Calculated properties

Pd2Ni (space group I4/mmm) (spins ferromagnetic) was studied in HSE03 (remark: doubtful: the run may have ended in a false, metastable or unconverged electronic or spin state), where its density of electronic states g(E) within roughly 0.4 eV on either side of the Fermi level equals 0.346 states/eV per atom, its spin polarization near E_F equals -36.10 % and its maximum local spin moment equals 1.307 μB.
CaLaCd (space group I4mm) was studied in SevenNet-l3i5 (machine-learned potential) (remark: doubtful: it relaxed to a cell whose proportions differ from the given one's by over 8%), where its C44 equals 18.96 GPa, its Hill-averaged Poisson ratio equals 0.317, its longitudinal acoustic velocity (polycrystalline average) equals 3.127 km s⁻¹, its v_t (polycrystal) equals 1.619 km s⁻¹ and its θ_D from the mean sound velocity equals 168.4 K.
Within SevenNet-l3i5 (machine-learned potential), In₂Te (space group Cmcm, no. 63) (P = 1 GPa) is found to have a mean atomic volume of 31.0 Å^3/atom.
15R-SiC ([1-100] axis strained uniaxially by -1.6%) was studied in HSE06, where its calculated VBM–CBM gap equals 2.66 eV. Measurements on unstrained SiC (15R, R3m) find a band gap of 3.0 eV (indirect).
Within r²SCAN+SOC, Al₉NiRu₂Ta₄ (space group P4mm, no. 99) (biaxially strained by -4.5% in the (001) plane) is found to have a density of electronic states g(E) within roughly 0.4 eV on either side of the Fermi level of 0.555 states/eV per atom, an E(ε) − E(0) of 41.10 meV/atom and an average in-plane stress (tensile positive) of -10.75 GPa.
Within PBEsol, HgCdMgSe₃ (space group C222₁, no. 20) is found to have an electron effective mass of 0.06 m0.
NiCo₅NbTi (space group Pmm2, no. 25) (cell parameters taken from TiNbCo₅Al) was studied in MS1, where its spin polarization near E_F equals -79.87 % and its maximum local spin moment equals 1.569 μB.
PtWTaS₆ (space group Cm, no. 8) was studied in BEEF-vdW (remark: doubtful: it includes the strain energy of another functional's geometry), where its formation energy per atom equals -0.63 eV atom⁻¹.
Within PBEsol, Cu₄Zn₂Ni (space group R3m, no. 160) (cell parameters taken from NiAg₂Cu₄) is found to have a density of electronic states g(E) within roughly 0.2 eV on either side of the Fermi level of 0.473 states/eV per atom.
Within PET-MAD-S 1.6 (machine-learned potential), Na₂CsP (space group R3m, no. 160) is found to have a formation energy per atom of -0.38 eV atom⁻¹.
BiSc₂LiO₆ (space group R3, no. 146) (biaxially strained by -0.75% in the (0001) plane) was studied in r²SCAN+rVV10+SOC, where its mean atomic volume equals 11.7 Å^3/atom.
HfTiScN (space group P-3m1, no. 164) was studied in RPA@r²SCAN, where its formation energy per atom equals -0.90 eV atom⁻¹.
Within PET-MAD-S 1.6+D3(BJ) (machine-learned potential), Hf2ZrSn2Se10 (space group P-3m1) (-1% biaxial strain in the (0001) plane) is found to have an E(ε) − E(0) of 2.131 meV/atom and an average in-plane stress (tensile positive) of -1.364 GPa.
KRbU2O6 (space group Fm-3m) (+3% uniaxial strain along [111]) was studied in PBEsol+SOC, where its maximum local spin moment equals 0.825 μB and its magnitude of the largest atomic orbital magnetic moment equals 0.994 μB.
Within LDA, Sn₂Hg₂S₃Te (space group Cm, no. 8) is found to have a reflectance R at λ = 589 nm of 47.84 %, a refractive index at a wavelength of 589 nm of 3.703, an extinction coefficient κ (λ = 589 nm) of 2.506, a refractive index at a wavelength of 193 nm of 1.146 and an extinction coefficient κ (λ = 193 nm) of 1.730.
Sc2AuGa3 (space group P3m1) (+5.4% shear strain between [0001] and [11-20]) was studied in r2SCAN, where its nearest-neighbor distance averaged over all atoms equals 2.625 Å, its shortest Ga nearest-neighbour distance equals 2.544 Å and its largest Ga–ligand distance in the first coordination shell equals 3.327 Å.
Within PBEsol, In₂Ti₅ (space group C2/m, no. 12) is found to have a formation energy per atom of -0.17 eV atom⁻¹.
ordered Mg₀.₂₅Cd₀.₇₅Te (space group I-42m, no. 121) (biaxially strained by +1.5% in the (110) plane) was studied in PBEsol, where its calculated VBM–CBM gap equals 0.92 eV.
AgMg₂BaSi (space group I4mm, no. 107) (biaxially strained by +1% in the (001) plane) was studied in r2SCAN, where its E(ε) − E(0) equals 1.073 meV/atom and its average in-plane stress (tensile positive) equals 0.750 GPa.
Within optB88-vdW, ZrWSnS6 (space group Cm) is found to have a calculated VBM–CBM gap of 0.00 eV.
Within CHGNet 0.3.0 (machine-learned potential), PdLaSi₂ (space group Cmcm, no. 63) (biaxially strained by +1.5% in the (001) plane) is found to have an E(ε) − E(0) of 2.534 meV/atom and an average in-plane stress (tensile positive) of 1.363 GPa.
Al7As4Sb3 (space group R3) (+2.4% uniaxial strain along [0001]) was studied in DD-RSH-CAM, where its calculated E_g (direct) equals 2.224 eV.
RuPtCuAl3 (space group Pmm2) was studied in r2SCAN, where its calculated VBM–CBM gap equals 0.00 eV.
Within HSE06, Mn₂Na₃AsO₆ (space group C2/m, no. 12) (cell parameters taken from Na₃Mn₂SbO₆) is found to have a total magnetic moment per atom of 0.00 μB per atom.
H₄MnAs₃NS₆ (space group R3, no. 146) ((0001) in-plane biaxial strain of +2.25%, no out-of-plane cell relaxation) was studied in r²SCAN0, where its calculated VBM–CBM gap equals 4.07 eV. Experimentally, unstrained H4MnAs3NS6 (R3) has a band gap of 2.08 eV (optical absorption edge).
Al₄CuCo₃ (space group P3m1, no. 156) was studied in HSE12, where its total magnetic moment per atom equals 0.66 μB per atom.
Al₃AgNiPtZr₃ (space group P-62c, no. 190) was studied in PBEsol, where its mean atomic volume equals 17.1 Å^3/atom.
Mo₂NbSiC₄ (space group P3m1, no. 156) (P3m1 chemical order, 10% hetero-pairs) was studied in r2SCAN, where its density of electronic states g(E) within roughly 0.4 eV on either side of the Fermi level equals 0.499 states/eV per atom and its total energy with respect to the P3m1 configuration with 20% unlike-atom pairs equals 10.79 meV/atom.
Within LDA, Ti₂FeSi₂ (space group C2/m, no. 12) (biaxially strained by -2% in the (001) plane) is found to have a mean atomic volume of 13.0 Å^3/atom.
Within HSE06, AlAuS₂ (space group I-42d, no. 122) is found to have a formation energy per atom of -0.70 eV atom⁻¹.
GaHgTe₂ (space group I4/mcm, no. 140) was studied in PBEsol, where its lowest ω_opt(Γ) (< 0 if imaginary) equals -26.48 cm^-1.
Within r2SCAN, SrLi₂AsP (space group I4mm, no. 107) is found to have a volumetric mass density of 3.539 g/cm^3, a nearest-neighbor distance averaged over all atoms of 2.641 Å, an a-axis length of 4.289 Å, a lattice parameter c of 10.58 Å and a Sr-site bond length averaged over the 16 nearest neighbours of 3.334 Å.